Computed values

* rock-salt ZrC (Fm-3m): PBEsol, from the elastic constants polycrystalline longitudinal sound velocity 8.30 km s⁻¹, transverse elastic wave velocity v$_t$ of the polycrystalline material 5.03 km s⁻¹, Debye temperature θ$_D$ calculated from elastic constants 708 K [lab value: longitudinal speed of sound 8.24 km/s (298 K), Debye temperature 587 K (diffraction)]
* CsRb(SCN)2 (P1): r2SCAN, from the elastic constants polycrystalline longitudinal sound velocity 2.63 km s⁻¹, transverse elastic wave velocity v$_t$ of the polycrystalline material 1.40 km s⁻¹, Debye temperature θ$_D$ calculated from elastic constants 149 K
* rubidium gold sulfide Rb$_5$Au$_3$S$_4$ (No. 5): PBEsol, from the elastic constants polycrystalline longitudinal sound velocity 2.18 km s⁻¹, transverse elastic wave velocity v$_t$ of the polycrystalline material 1.06 km s⁻¹, Debye temperature θ$_D$ calculated from elastic constants 106 K
* BeB$_2$ (beryllium diboride) (No. 160): PBE, from the elastic constants polycrystalline longitudinal sound velocity 11.89 km s⁻¹, transverse elastic wave velocity v$_t$ of the polycrystalline material 7.31 km s⁻¹, Debye temperature θ$_D$ calculated from elastic constants 1064 K [lab value: BeB2 (P6/mmm): longitudinal speed of sound 12.8 km/s (ceramic, contains a small amount of Be2B, sample density 2.25 g/cm3), transverse speed of sound 8.28 km/s (ceramic, contains a small amount of Be2B, sample density 2.25 g/cm3)]
* thallium mercury bromide Tl$_2$HgBr$_4$ (No. 55): PBEsol, from the elastic constants polycrystalline longitudinal sound velocity 2.04 km s⁻¹, transverse elastic wave velocity v$_t$ of the polycrystalline material 0.98 km s⁻¹, Debye temperature θ$_D$ calculated from elastic constants 102 K
* γ′-Co$_3$Ti: PBEsol, from the elastic constants polycrystalline longitudinal sound velocity 6.75 km s⁻¹, transverse elastic wave velocity v$_t$ of the polycrystalline material 3.66 km s⁻¹, Debye temperature θ$_D$ calculated from elastic constants 538 K
* InGaTe2 (I4/mcm): PBEsol, from the elastic constants polycrystalline longitudinal sound velocity 2.90 km s⁻¹, transverse elastic wave velocity v$_t$ of the polycrystalline material 1.70 km s⁻¹, Debye temperature θ$_D$ calculated from elastic constants 183 K
* sodium zinc antimonide NaZn$_4$Sb$_3$ (No. 166): PBE, from the elastic constants polycrystalline longitudinal sound velocity 3.05 km s⁻¹, transverse elastic wave velocity v$_t$ of the polycrystalline material 1.59 km s⁻¹, Debye temperature θ$_D$ calculated from elastic constants 175 K
* thallium cadmium tin selenide Tl$_2$CdSnSe$_4$ (No. 121): r2SCAN+rVV10, from the elastic constants polycrystalline longitudinal sound velocity 2.69 km s⁻¹, transverse elastic wave velocity v$_t$ of the polycrystalline material 1.46 km s⁻¹, Debye temperature θ$_D$ calculated from elastic constants 158 K
* sodium palladium phosphide Na$_2$PdP (No. 160): PBEsol, from the elastic constants polycrystalline longitudinal sound velocity 4.11 km s⁻¹, transverse elastic wave velocity v$_t$ of the polycrystalline material 2.39 km s⁻¹, Debye temperature θ$_D$ calculated from elastic constants 278 K
* BaP3 (C2/m): r2SCAN+rVV10, from the elastic constants polycrystalline longitudinal sound velocity 4.65 km s⁻¹, transverse elastic wave velocity v$_t$ of the polycrystalline material 2.63 km s⁻¹, Debye temperature θ$_D$ calculated from elastic constants 298 K
* La$_2$Zr$_2$O$_7$ (lanthanum zirconate) (No. 227): r2SCAN, from the elastic constants polycrystalline longitudinal sound velocity 6.93 km s⁻¹, transverse elastic wave velocity v$_t$ of the polycrystalline material 3.86 km s⁻¹, Debye temperature θ$_D$ calculated from elastic constants 526 K [lab value: longitudinal speed of sound 6.371 km/s (polycrystal, 98.75% dense, ultrasonic reflection), transverse speed of sound 3.72 km/s (polycrystal, 98.75% dense, ultrasonic reflection)]
* bismuth iridium selenide BiIrSe (No. 29): r2SCAN, from the elastic constants polycrystalline longitudinal sound velocity 4.31 km s⁻¹, transverse elastic wave velocity v$_t$ of the polycrystalline material 2.48 km s⁻¹, Debye temperature θ$_D$ calculated from elastic constants 295 K
* sodium palladium oxide NaPd$_2$O$_4$ (No. 6): PBEsol, from the elastic constants polycrystalline longitudinal sound velocity 4.49 km s⁻¹, transverse elastic wave velocity v$_t$ of the polycrystalline material 2.47 km s⁻¹, Debye temperature θ$_D$ calculated from elastic constants 313 K
* LuCrB4 (Cmmm): PBEsol, from the elastic constants polycrystalline longitudinal sound velocity 8.00 km s⁻¹, transverse elastic wave velocity v$_t$ of the polycrystalline material 5.19 km s⁻¹, Debye temperature θ$_D$ calculated from elastic constants 809 K
* ThIrSi (I41md): PBE, from the elastic constants polycrystalline longitudinal sound velocity 3.99 km s⁻¹, transverse elastic wave velocity v$_t$ of the polycrystalline material 1.62 km s⁻¹, Debye temperature θ$_D$ calculated from elastic constants 197 K
* Ti$_3$SbH$_3$ (No. 223): r2SCAN, from the elastic constants polycrystalline longitudinal sound velocity 6.47 km s⁻¹, transverse elastic wave velocity v$_t$ of the polycrystalline material 3.80 km s⁻¹, Debye temperature θ$_D$ calculated from elastic constants 562 K
* sodium copper selenide NaCuSe (No. 129): r2SCAN, from the elastic constants polycrystalline longitudinal sound velocity 3.97 km s⁻¹, transverse elastic wave velocity v$_t$ of the polycrystalline material 2.18 km s⁻¹, Debye temperature θ$_D$ calculated from elastic constants 270 K
* BaLaTl2 (Fm-3m): r2SCAN+rVV10, from the elastic constants polycrystalline longitudinal sound velocity 2.71 km s⁻¹, transverse elastic wave velocity v$_t$ of the polycrystalline material 1.39 km s⁻¹, Debye temperature θ$_D$ calculated from elastic constants 140 K
* ReNiBi$_2$AcO$_9$ (No. 4): r2SCAN+U, from the elastic constants polycrystalline longitudinal sound velocity 3.92 km s⁻¹, transverse elastic wave velocity v$_t$ of the polycrystalline material 2.31 km s⁻¹, Debye temperature θ$_D$ calculated from elastic constants 315 K
* C14 zirconium dialuminide: r2SCAN, from the elastic constants polycrystalline longitudinal sound velocity 7.46 km s⁻¹, transverse elastic wave velocity v$_t$ of the polycrystalline material 4.66 km s⁻¹, Debye temperature θ$_D$ calculated from elastic constants 588 K
* L12 SnMg$_3$: r2SCAN, from the elastic constants polycrystalline longitudinal sound velocity 4.89 km s⁻¹, transverse elastic wave velocity v$_t$ of the polycrystalline material 2.81 km s⁻¹, Debye temperature θ$_D$ calculated from elastic constants 330 K
* rubidium thallium nickel sulfide RbTlNi$_3$S$_4$ (No. 42): r2SCAN+rVV10, from the elastic constants polycrystalline longitudinal sound velocity 2.98 km s⁻¹, transverse elastic wave velocity v$_t$ of the polycrystalline material 1.55 km s⁻¹, Debye temperature θ$_D$ calculated from elastic constants 176 K
* Ruddlesden-Popper Fe$_2$Sr$_3$O$_6$: r2SCAN+U, from the elastic constants polycrystalline longitudinal sound velocity 6.27 km s⁻¹, transverse elastic wave velocity v$_t$ of the polycrystalline material 3.42 km s⁻¹, Debye temperature θ$_D$ calculated from elastic constants 469 K
* RbLuMg3Se5 (P63mc): r2SCAN+rVV10, from the elastic constants polycrystalline longitudinal sound velocity 4.04 km s⁻¹, transverse elastic wave velocity v$_t$ of the polycrystalline material 2.08 km s⁻¹, Debye temperature θ$_D$ calculated from elastic constants 229 K
* LaGdO$_3$ (lanthanum gadolinium oxide) (No. 156): r2SCAN, from the elastic constants polycrystalline longitudinal sound velocity 4.99 km s⁻¹, transverse elastic wave velocity v$_t$ of the polycrystalline material 2.36 km s⁻¹, Debye temperature θ$_D$ calculated from elastic constants 301 K
* TaBaO$_2$F$_3$ (No. 129): r2SCAN, from the elastic constants polycrystalline longitudinal sound velocity 4.52 km s⁻¹, transverse elastic wave velocity v$_t$ of the polycrystalline material 2.82 km s⁻¹, Debye temperature θ$_D$ calculated from elastic constants 356 K
* titanium lead carbide Ti$_2$Pb$_2$C (No. 194): PBE, from the elastic constants polycrystalline longitudinal sound velocity 3.20 km s⁻¹, transverse elastic wave velocity v$_t$ of the polycrystalline material 1.73 km s⁻¹, Debye temperature θ$_D$ calculated from elastic constants 200 K
* potassium silver oxide KAgO$_2$ (No. 63): r2SCAN+rVV10, from the elastic constants polycrystalline longitudinal sound velocity 3.83 km s⁻¹, transverse elastic wave velocity v$_t$ of the polycrystalline material 2.00 km s⁻¹, Debye temperature θ$_D$ calculated from elastic constants 203 K
* BaIn2SiS6 (P1): r2SCAN+rVV10, from the elastic constants polycrystalline longitudinal sound velocity 3.81 km s⁻¹, transverse elastic wave velocity v$_t$ of the polycrystalline material 1.98 km s⁻¹, Debye temperature θ$_D$ calculated from elastic constants 221 K
* Li$_2$MgGeO$_4$ (lithium magnesium germanate) (No. 7): r2SCAN, from the elastic constants polycrystalline longitudinal sound velocity 6.62 km s⁻¹, transverse elastic wave velocity v$_t$ of the polycrystalline material 3.70 km s⁻¹, Debye temperature θ$_D$ calculated from elastic constants 554 K
* CoBO$_3$ (No. 167): r2SCAN+U, from the elastic constants polycrystalline longitudinal sound velocity 9.57 km s⁻¹, transverse elastic wave velocity v$_t$ of the polycrystalline material 5.69 km s⁻¹, Debye temperature θ$_D$ calculated from elastic constants 934 K